formula  symmetry  system  observed  functional  calculated Eg [eV]
yttrium scandate  P2_1/m  -  YScO3 (phase not stated): band gap = 5.8 eV (film, co-sputtered on Ge)  RS-DDH  6.38
In2Si2O7  C2/m  -1.6% uniaxial strain along [010]  -  r²SCAN  3.69
Li4AgCl5  R3m  -  -  HSE  4.21
silver tetracyanoborate  P-43m  +2.25% [111] uniaxial strain  -  LDA  4.22
VRuCoSi3  R3m  -  -  GGA-PBEsol  0.00
B4N2PAs  R3m  -1.5% uniaxial strain along [0001], other dimensions held  -  TM  0.00
CuGeTe  Pmn21  on the lattice of PdGeTe  -  HSE  0.00
Be3 Hg5 S6 Se2  P3m1  -  -  SG4  0.00
As1 F4  P1  at 3 gigapascals  -  HSE06+D3(BJ)  6.55
CsRbH2Cl4  I422  -  -  WC  5.57
MgTiO3  Pnma  on the lattice of MgSiO3  unstrained MgTiO3 (R-3): band gap = 3.7 eV (298 K)  GGA-PBEsol  2.56
I2 Mo1 O2  C2/c  at 6 gigapascals  -  PBEsol+DMFT  0.00
Au4 Se5 Te1  I4/m  -  -  HSE  0.00
ferroelectric lithium tantalate  -  ε_biax = +4.5% in the (0001) plane, all other strains zero  unstrained LiTaO3 (R3c): band gap = 4.53 eV (powder, diffuse reflectance)  vdW-DF-cx  3.39
Eu3 Ga1 Zn2  P4/mmm  -  -  GGA-PBEsol  0.00
Ag1 La2 Y1  P4mm  cell parameters taken from MgLa2Y  -  HISS+SOC  0.00
F4 Mg1 Tl2  I4/mmm  -  -  HSE  4.81
rock salt gallium nitride  -  -  GaN (P63mc): band gap = 3.39 eV (300 K)  sX-LDA  1.64
In2AlN3  P3m1  at 5 GPa  -  B1WC  1.51
Mo6 Ta4 Ti1 Zr1  C2/m  at 7.5 gigapascals  -  GGA-PBEsol  0.00
Ag2 Ge4 Pd1 Pt1 Sr2  C222  -  -  r²SCAN  0.00
tetragonal barium tungstate  -  biaxially strained by -1% in the (001) plane  -  evGW0@r2SCAN  7.46
Hg4 S1 Se3  P-4m2  -  -  r²SCAN  0.00
Cu1 Ta2  P2_1/m  -  -  HSE  0.00
Ca1 N2 Sn1  I-42d  -  Ca1 N2 Sn1 (R-3m): band gap = 2.3 eV (UV-vis diffuse reflectance)  LAK  1.97
Rb1 Rh1 Te2  R3m  -  -  vdW-DF2  0.48
Ni1 Sn1  P6_3/mmc  -1.5% [0001] uniaxial strain  -  OFR2  0.00
Cs1 Na1 O4 Os1  I-4  -  -  HSE  2.56
Cu1 Ga2 Li1 S2 Se2  C2  ε_biax = +2.4% in the (010) plane, all other strains zero  -  HSE  2.34
HfTi2Se6  R-3  -  -  r2SCAN+D3(BJ)  0.00
scheelite-type lead molybdate  -  at 6 gigapascals  -  GGA-PBEsol  2.15
RbKS5  Cm  at 4.5 GPa  -  HSE  2.25